Simulation summary

compound; symmetry; system; theory; volume per atom [Å3/atom]; lab value
4Hb-TaS2; P63/mmc; -1% biaxial strain in the (0001) plane; HSE06+D3(BJ); 17.5; unstrained TaS2 (Fmm2): volume 35.06 Å³/atom (diffraction)
tetragonal CuBaP; I4₁md; -; r²SCAN; 23.2; -
monoclinic ordered Hg₀.₅Zn₀.₅S₀.₂₅Te₀.₇₅; Pm; at 2 GPa; r²SCAN; 28.3; -
orthorhombic Al₃Fe₂Mn; Cmmm; -; MACE-MPA-0 (machine-learned potential); 15.1; -
orthorhombic AlZnMn₄; Cmmm; -; HSE; 11.3; -
TiWCoPt; Pmmm; -; vdW-DF3-opt2; 14.0; -
monoclinic InSiTe₂S; C2; at 1 GPa; rVV10; 28.2; -
In2Al2PSb3; Pmm2; -; GGA-PBEsol; 29.3; -
hexagonal Ga₂Y; P6/mmm; -; PET-OMAD-S (machine-learned potential); 20.2; volume 21.10 Å³/atom (diffraction)
rhombohedral ordered In₀.₆Ga₀.₄P₀.₄Sb₀.₆; R3m; -; r²SCAN; 29.0; -
rhombohedral Bi; -; -; LDA; 33.8; volume 35.38 Å³/atom (diffraction)
triclinic GaIn₂As₂Sb; P1; -; HSE; 28.4; -
orthorhombic HgNa₂Br₃Cl; Amm2; -; GGA-PBEsol; 28.5; -
orthorhombic PdGe₂; Pnnm; -; r²SCAN+rVV10; 17.4; -
rhombohedral Mg₃Ba₂Si; R3̄m; -; LDA; 27.2; -
B11 AgTi; P4/nmm; -; HISS; 17.2; AgTi (P4/mmm): volume 17.17 Å³/atom (diffraction)